LaYO3 (space group P3m1, No. 156)
functional: PBE0@PBE
calculated minimum direct energy gap: 6.985 eV

In3GaSb4 (space group Cm, No. 8), (010) surface, d_slab = 11.6 Å
functional: PBE
calculated minimum direct energy gap: 0.487 eV

HfO2, (001) thin film, ~8 Å thick, outermost Hf replaced by Ge
functional: HSE06@PBE
calculated minimum direct energy gap: 4.331 eV

KAuS (space group Cmcm, No. 63), (100) surface, d_slab = 9.4 Å
functional: HSE06@PBE
calculated minimum direct energy gap: 2.930 eV

CsRbFCl (space group P4mm, No. 99), (110) surface, d_slab = 6.3 Å
functional: HSE03
calculated minimum direct energy gap: 5.540 eV

alpha-SnSe (space group Pnma), sheet, 4 layers
functional: HSE06@PBE
calculated minimum direct energy gap: 1.274 eV
experimental value: bulk SnSe (orthorhombic (GeS-type, Pnma)): smallest direct gap 1.07 eV (single crystal, 20 K, photoreflectance)

InAlN2 (space group P3m1, No. 156)
functional: PBE+D3(BJ)
calculated minimum direct energy gap: 0.963 eV
experimental value: Al0.5In0.5N (alloy, wurtzite, P63mc): optical gap 2.56 eV (film, sputtered on sapphire, degenerate n-type 10^20-10^21 cm-3, Burstein-Moss shifted)

In2SeS (space group R3m), sheet, 4 layers
functional: HSE06@PBE
calculated minimum direct energy gap: 1.387 eV